DFT results

We ran PW91 on orthorhombic ScZrTaV (space group Pmm2, No. 25) (+2.25% (001) biaxial strain, out-of-plane dimension fixed) and found that its electronic density of states near the Fermi level (within about 0.2 eV) is 1.132 states/eV per atom and its average Fermi velocity is 2.984 10⁵ m/s.

We ran SevenNet-l3i5 (machine-learned potential) on rhombohedral K$_4$ZnP$_2$ (space group R$\bar{3}$m, No. 166) and found that its V/N is 35 Å3/atom. As measured, K4ZnP2 (R-3m) has a volume of 34.53 Å³/atom (diffraction).

We ran GGA-PBE on tetragonal InNaO (space group P4/mmm, No. 123) and found that its electronic density of states near the Fermi level (within about 0.2 eV) is 0.223 states/eV per atom.

We ran GGA-PBE on tetragonal BaSrTi$_2$O$_6$ (space group P4/mmm, No. 123) (at a pressure of 3 GPa) and found that its lattice parameter a is 3.965 Å, its c lattice constant is 7.925 Å, its calculated density is 5.553 g cm⁻³, its average nearest-neighbor distance is 2.133 Å, its shortest Sr–neighbor distance in the first coordination shell is 2.755 Å and its maximum distance from Sr to its first-shell neighbors is 2.804 Å.

We ran GGA-PBEsol on Zr2FeCo3 (space group R-3m) and found that its total magnetic moment per atom is 0.5 μ_B/atom.

We ran HSE06@PBE on a two-dimensional crystal of WS$_2$ and found that its E$_{vac}$ − E$_{VBM}$ is 5.9 eV.

When double perovskite Ba$_2$LaIrO$_6$ (space group R$\bar{3}$, No. 148) is calculated with HSEsol, the max. atomic spin moment m$_s$ is 1.280 μB.

When trigonal Te (space group P3$_1$21, No. 152) is calculated with GGA-PBE (remark: without LO-TO splitting), the highest optical phonon frequency at Γ is 130 cm^-1. As measured, it has a highest zone-centre phonon of 141.1 cm⁻¹ (hexagonal (trigonal) tellurium, Raman).

When orthorhombic Y$_2$PF$_3$ (space group Cmmm, No. 65) (at a pressure of 4 GPa) is calculated with r²SCAN, the electron effective mass m* is 0.87 m_0.

We ran r²SCAN on MoTiCr2N4 (space group P2/m) (remark: doubtful) and found that its electronic density of states near the Fermi level (within about 0.2 eV) is 0.406 states/eV per atom, its electron spin polarization in an energy window around E$_F$ is 36.74 % and its max. atomic spin moment m$_s$ is 2.666 μB.

We ran GGA-PBE on orthorhombic SrBaZr$_2$O$_6$ (space group Pmm2, No. 25) and found that its electron effective mass m* is 0.60 m_0.

When Ge-III (-1.2% [110] uniaxial strain) is calculated with Tersoff (force field), the V/N is 22 Å3/atom. In experiments on unstrained Ge (P43212), the volume is 20.45 Å³/atom (diffraction).

When tetragonal Mg$_2$SnSiAs$_4$ (space group I$\bar{4}$, No. 82) (-3% (110) biaxial strain, out-of-plane dimension fixed) is calculated with GGA-PBE, the computed E$_g$^dir is 1.477 eV.

We ran MACE-MPA-0 (machine-learned potential) on monoclinic Al$_5$InGa$_2$Sb$_2$As$_6$ (space group Pm, No. 6) (+1% [010] uniaxial strain) and found that its V/N is 26 Å3/atom.

We ran HSE on In2GaP3 (space group P3m1) and found that its computed energy band gap is 1.5 eV.

We ran GFN1-xTB (tight binding) on InGaN2 (space group P3m1) (+1.2% shear strain between [0001] and [1-100]) (remark: without LO-TO splitting) and found that its highest optical phonon frequency at Γ is 465 cm^-1.

When PbZnSe2 (space group R-3m) is calculated with GGA-PBE, the V/N is 24 Å3/atom.

When cubic YGe$_2$TaO$_6$ (space group Fm$\bar{3}$m, No. 225) is calculated with DFT-LDA (remark: doubtful), the hole eff. mass (directional harmonic avg.) is 1.675 m_0.

When hexagonal PbSe (space group P6$_3$/mmc, No. 194) is calculated with HSE, the computed energy band gap is 1.8 eV. In the lab, PbSe (Fm-3m) shows a band gap of 0.27 eV (powder, diffuse reflectance).

We ran PET-OMAD-S (machine-learned potential) on rhombohedral In$_5$As$_2$Sb$_3$ (space group R3m, No. 160) (at a pressure of 2 GPa) and found that its V/N is 31 Å3/atom.

We ran PET-OMAD-S (machine-learned potential) on YAlN2 (space group C2/m) and found that its V/N is 14 Å3/atom.

We ran PET-OMat-S (machine-learned potential) on monoclinic Ga$_4$PAs$_2$Sb (space group Pm, No. 6) and found that its bulk modulus B$_0$ is 58 GPa.

When Sn2LaNbO6 (space group Fm-3m) is calculated with optB88-vdW, the hole eff. mass (directional harmonic avg.) is 0.475 m_0.

When monoclinic FeNiP (space group Pm, No. 6) (under biaxial strain of -1% in the (010) plane) is calculated with GGA-PBEsol, the total magnetic moment per atom is 0.4 μ_B/atom.